DFT results

AgLa3SiS7 (space group P63) by r2SCAN+rVV10 => volume 22.8 Å³ per atom [observed: volume = 22.67 Å³/atom (293 K, diffraction)]
RbPt5Ge2 (space group Immm) by DFT-r2SCAN => volume 18.2 Å³ per atom
Sc5SbSe5 (space group C2/m) by DFT-r2SCAN => volume 23.0 Å³ per atom
Sc8ZrN6 (space group R-3) by DFT (LDA) => volume 13.5 Å³ per atom
Th5GeSe4 (space group Immm) by r2SCAN+rVV10 => volume 26.4 Å³ per atom
ZnAu3Pd4 (space group I4/mmm) by DFT-r2SCAN => volume 15.7 Å³ per atom
W16Sr7LiO48 (space group P1) by r2SCAN+U => volume 14.3 Å³ per atom
MgTi3N (space group Pm-3m) by DFT-r2SCAN => volume 14.6 Å³ per atom
perovskite VHoO3 by DFT-HSE06 => volume 11.1 Å³ per atom [observed: volume = 11.35 Å³/atom (diffraction)]
ZrIrAl (space group Amm2) by DFT-r2SCAN => volume 16.9 Å³ per atom
V5GaC2 (space group Immm) by r2SCANh => volume 11.2 Å³ per atom
PdSr3Sb2 (space group Pnma) by r2SCANh => volume 32.1 Å³ per atom